First-principles data

formula  space group  system  functional  remark  result  experimental value
InP (indium phosphide)  -  -  WC  -  calculated largest gap near E_F 0.430 eV; calculated energy gap between occupied and unoccupied states 0.430 eV  band gap 1.35 eV (cubic (-43m))
Zr3Se4S2  -  sheet  GFN1-xTB (tight binding)  -  calculated band gap 0.82 eV  -
orthorhombic CdZn2O3  Imm2, orthorhombic  -  DFT (PBE)  -  cell parameter a 3.356 Å; cell parameter along the b axis 10.16 Å; c lattice constant 4.799 Å; density 5.906 g/cm³; mean NN distance 2.031 Å; minimum distance between any two atoms 1.991 Å  -
cubic PdCd3  Pm-3m, cubic  iron substituting for palladium, 1 of 8 replaced  DFT (r2SCAN)  -  substitutional energy 1.97 eV  -
theta-Al2Cu  I4/mcm  (100) surface, 15.2 Å film  DFT (PBE)  -  calculated band gap 0.00 eV  bulk Al2Cu (Al2Cu type, I4/mcm): band gap 0 eV (a metal, no gap)
trigonal In3GaSe2S2  P3m1, trigonal  tellurium substituting for selenium (site 1 of 2), 1 of 8 replaced  HSE06@PBE  -  calculated largest gap near E_F 1.026 eV; calculated energy gap between occupied and unoccupied states 1.026 eV  -
hcp Pd  P63/mmc  (10-10) surface, 7.1 Å film  DFT (LDA)  doubtful: the cells may differ in a second way, such as a distortion that only some of them made, so their differences needn't come from the stated change  near-Fermi-level density of states (DOS, window half-width ≈ 0.2 eV) 1.972 states/eV per atom  -
zinc-blende silicon carbide  -  (110)-oriented surface, d_slab = 9.3 Å, hydrogen termination  PBE+D3(BJ)  -  electron affinity χ 3.06 eV  -
tetragonal SrHfO3  I4/mcm  (100) surface, 11.4 Å film  DFT (PBEsol)  -  ionization potential (IP) 6.06 eV  -
hexagonal TiMoS2Te2  P-6m2, hexagonal  antimony substituting for tellurium, 1 of 8 replaced  PBE+D3(BJ)  -  substitutional energy 0.88 eV  -
hexagonal CuH (copper hydride)  P63mc, hexagonal  neutral hydrogen interstitial, Cu-rich environment, 48 atoms per supercell  vdW-DF2  doubtful: it includes the strain energy of another functional's geometry  ΔE_f 2.39 eV  -
2H-PbI2  P-3m1  sheet, 2 layers  r2SCAN+rVV10  -  electron affinity χ 3.78 eV  -
orthorhombic PtPdGe2  Pmc21, orthorhombic  -  DFT (PBEsol)  -  near-Fermi-level density of states (DOS, window half-width ≈ 0.2 eV) 0.246 states/eV per atom  -
epsilon-Cu3Sn  Pmmn, orthorhombic  -  DFT (PBEsol)  -  cell parameter a 4.264 Å; cell parameter along the b axis 5.444 Å; c lattice constant 4.776 Å; density 9.268 g/cm³; mean NN distance 2.598 Å; minimum distance between any two atoms 2.566 Å  a = 4.32, b = 5.49, c = 4.74 Å (diffraction, on the paper's own axes), density 8.9 g/cm³ (orthorhombic Cu3Ti type)
Te5Se  C2  (100) surface, 11.7 Å film  DFT (PBE)  -  mean NN distance 2.739 Å; film thickness (nucleus to nucleus) 10.49 Å; minimum distance between any two atoms 2.626 Å  -
CrFe2Al  Fm-3m  (110) surface, 4.0 Å film  DFT (PBEsol)  doubtful  work function Φ 4.85 eV  -